Experimentally, unstrained Ir2YSi2 (P4/nmm) has a volume of 16.12 Å³/atom (293 K, diffraction). PBEsol gives Ir2YSi2 [P4/nmm] ([001] axis strained uniaxially by +1.2%) a cell volume per atom of 16.4 Å³ per atom.